Simulation summary

Formula & Space group & Case & Functional & Remark & Result & expt. \\
\hline
wurtzite-stannite Cu2CdSiS4 & - & +1.5% biaxial strain in the (010) plane & HSE06 & - & length of lattice vector a 7.756 Å; unit-cell edge length b 6.415 Å; unit-cell edge length c 6.361 Å; volumetric mass density 4.154 g/cm³; average nearest-neighbour interatomic distance 2.243 Å; shortest S–neighbor distance in the first coordination shell 2.137 Å & Cu2CdSiS4 (Pmn21): a = 7.609, b = 6.481, c = 6.249 Å (single crystal, 296 K, single-crystal XRD, on the paper's own axes); unstrained Cu2CdSiS4 (orthorhombic, Pmn21): density 4.27 g/cm³ (X-ray density) \\
ZrMoSi & Pnma, #62 & -1% biaxial strain in the (100) plane & r²SCAN & - & length of lattice vector a 7.045 Å; unit-cell edge length b 3.490 Å; unit-cell edge length c 8.137 Å; volumetric mass density 7.146 g/cm³; average nearest-neighbour interatomic distance 2.588 Å; shortest Zr–neighbor distance in the first coordination shell 2.749 Å & - \\
PdAu & R-3m, #166 & +3% biaxial strain in the (11-20) plane & r²SCAN & - & length of lattice vector a 2.901 Å; unit-cell edge length c 14.22 Å; volumetric mass density 15.03 g/cm³; average nearest-neighbour interatomic distance 2.777 Å; shortest Au–neighbor distance in the first coordination shell 2.777 Å; largest Au–ligand distance in the first coordination shell 2.915 Å & - \\
YbCo2Ga2 & I4/mmm, #139 & -3% biaxial strain in the (001) plane & r²SCAN & doubtful & length of lattice vector a 3.897 Å; unit-cell edge length c 10.21 Å; volumetric mass density 9.221 g/cm³; relative change in the (001) interplanar spacing 3.857 % & - \\
Sr2MgSO6 & Fm-3m, #225 & - & PBEsol & - & length of lattice vector a 7.512 Å; volumetric mass density 5.134 g/cm³; average nearest-neighbour interatomic distance 1.922 Å & - \\
L21 UNi2In & - & - & r²SCAN & - & length of lattice vector a 6.422 Å; volumetric mass density 11.79 g/cm³; average nearest-neighbour interatomic distance 2.781 Å; shortest Ni–neighbor distance in the first coordination shell 2.781 Å; largest Ni–ligand distance in the first coordination shell 2.781 Å & - \\
Fe2Ni3Ge & P-3m1, #164 & at 3 GPa & PBEsol & - & length of lattice vector a 3.951 Å; unit-cell edge length c 9.802 Å; volumetric mass density 9.034 g/cm³; average nearest-neighbour interatomic distance 2.344 Å; shortest Fe–neighbor distance in the first coordination shell 2.309 Å; largest Fe–ligand distance in the first coordination shell 2.681 Å & - \\
MoPd4Ag & Pmmm, #47 & - & r²SCAN & - & length of lattice vector a 2.765 Å; unit-cell edge length b 3.998 Å; unit-cell edge length c 8.300 Å; volumetric mass density 11.39 g/cm³; average nearest-neighbour interatomic distance 2.685 Å & - \\
ordered InAs0.2Sb0.8 & R3m, #160 & +4.5% biaxial strain in the (0001) plane & r²SCAN & - & length of lattice vector a 4.783 Å; unit-cell edge length c 54.65 Å; volumetric mass density 5.227 g/cm³; average nearest-neighbour interatomic distance 2.807 Å; shortest Sb–neighbor distance in the first coordination shell 2.841 Å; largest Sb–ligand distance in the first coordination shell 2.898 Å & - \\
Pd10Au2SeS & I4/mmm & - & r²SCAN & - & length of lattice vector a 5.641 Å; unit-cell edge length c 14.05 Å; volumetric mass density 11.65 g/cm³; average nearest-neighbour interatomic distance 2.564 Å; shortest Se–neighbor distance in the first coordination shell 2.508 Å; largest Se–ligand distance in the first coordination shell 2.508 Å & - \\
Zr3Rh2PdAlIn2 & Amm2 & - & r²SCAN & - & length of lattice vector a 3.434 Å; unit-cell edge length b 13.07 Å; unit-cell edge length c 7.419 Å; volumetric mass density 8.401 g/cm³; average nearest-neighbour interatomic distance 2.672 Å; shortest Al–neighbor distance in the first coordination shell 2.507 Å & - \\
C18H10Cl2O2S2 & P-1, #2 & at 4 GPa & r2SCAN+D3(BJ) & - & length of lattice vector a 3.520 Å; unit-cell edge length b 8.365 Å; unit-cell edge length c 10.84 Å; volumetric mass density 2.057 g/cm³; average nearest-neighbour interatomic distance 1.262 Å; shortest O–neighbor distance in the first coordination shell 1.224 Å & C18H10Cl2O2S2 (P-1): a = 3.861, b = 8.825, c = 11.232 Å (single crystal, 130 K, single-crystal X-ray diffraction, on the paper's own axes) \\
In3Se2 & R-3m, #166 & - & r²SCAN & - & length of lattice vector a 4.112 Å; unit-cell edge length c 27.63 Å; volumetric mass density 6.186 g/cm³; average nearest-neighbour interatomic distance 2.886 Å & - \\
CrMnPt6 & P4/mmm, #123 & +2% biaxial strain in the (110) plane & r²SCAN & - & length of lattice vector a 3.918 Å; unit-cell edge length c 7.956 Å; volumetric mass density 17.38 g/cm³; average nearest-neighbour interatomic distance 2.721 Å; shortest Pt–neighbor distance in the first coordination shell 2.721 Å; largest Pt–ligand distance in the first coordination shell 2.819 Å & - \\
Bi2AsTe & R-3m & - & r²SCAN & - & length of lattice vector a 4.515 Å; unit-cell edge length c 20.48 Å; volumetric mass density 8.551 g/cm³; average nearest-neighbour interatomic distance 3.063 Å & - \\
Al3N2As & Cmc2_1, #36 & +1.5% biaxial strain in the (001) plane & HSE06 & - & length of lattice vector a 10.44 Å; unit-cell edge length b 5.892 Å; unit-cell edge length c 5.325 Å; volumetric mass density 3.730 g/cm³; average nearest-neighbour interatomic distance 2.012 Å; shortest N–neighbor distance in the first coordination shell 1.915 Å & - \\
Cr2B & Fddd, #70 & +1.5% uniaxial strain along [100] & r²SCAN & - & length of lattice vector a 4.252 Å; unit-cell edge length b 7.264 Å; unit-cell edge length c 14.47 Å; volumetric mass density 6.823 g/cm³; average nearest-neighbour interatomic distance 2.156 Å; shortest B–neighbor distance in the first coordination shell 2.104 Å & Cr2B (Fddd): a = 4.261, b = 7.402, c = 14.704 Å (powder, X-ray diffraction, on the paper's own axes); unstrained Cr2B (orthorhombic, Fddd): density 6.53 g/cm³ (calculated from the unit cell) \\
Mn4CoNi15 & P4/mmm, #123 & - & PBEsol & - & length of lattice vector a 3.500 Å; unit-cell edge length c 17.49 Å; volumetric mass density 8.981 g/cm³; average nearest-neighbour interatomic distance 2.463 Å & - \\
Y3Ir2AgIn3 & P-62m, #189 & at 8 GPa & r²SCAN & - & length of lattice vector a 7.526 Å; unit-cell edge length c 3.733 Å; volumetric mass density 10.01 g/cm³; average nearest-neighbour interatomic distance 2.819 Å; shortest Y–neighbor distance in the first coordination shell 2.942 Å; largest Y–ligand distance in the first coordination shell 3.295 Å & - \\
BaAg2SiSe2Te2 & Fmm2, #42 & +1% uniaxial strain along [001] & HSE06 & - & length of lattice vector a 10.14 Å; unit-cell edge length b 10.67 Å; unit-cell edge length c 8.740 Å; volumetric mass density 5.580 g/cm³; average nearest-neighbour interatomic distance 2.607 Å; shortest Si–neighbor distance in the first coordination shell 2.263 Å & - \\
PbGeAs2 & I-42d, #122 & - & r²SCAN & - & length of lattice vector a 6.997 Å; unit-cell edge length c 8.677 Å; volumetric mass density 6.718 g/cm³; average nearest-neighbour interatomic distance 2.577 Å; shortest Ge–neighbor distance in the first coordination shell 2.430 Å; largest Ge–ligand distance in the first coordination shell 2.430 Å & - \\
BNH5Cl & Cmc2_1, #36 & - & HSE06+D3 & - & length of lattice vector a 6.640 Å; unit-cell edge length b 5.936 Å; unit-cell edge length c 8.134 Å; volumetric mass density 1.353 g/cm³; average nearest-neighbour interatomic distance 1.198 Å & a = 6.703, b = 5.923, c = 8.292 Å (150 K, diffraction, on the paper's own axes) \\
C4H10N2O4 & P2_12_12_1, #19 & -1% biaxial strain in the (001) plane & HSE06+D3 & - & length of lattice vector a 5.543 Å; unit-cell edge length b 9.431 Å; unit-cell edge length c 11.81 Å; volumetric mass density 1.615 g/cm³; average nearest-neighbour interatomic distance 1.092 Å; shortest H–neighbor distance in the first coordination shell 0.976 Å & C4H10N2O4 (P212121): a = 5.593, b = 9.827, c = 11.808 Å (diffraction, on the paper's own axes) \\
Zr2S3 & C2/m & - & r²SCAN & - & length of lattice vector a 6.289 Å; unit-cell edge length b 10.89 Å; unit-cell edge length c 6.343 Å; volumetric mass density 4.512 g/cm³; average nearest-neighbour interatomic distance 2.542 Å; angle between the a and c axes of the conventional cell 109.3 deg & Zr2S3 (phase not stated): density 4.29 g/cm³ \\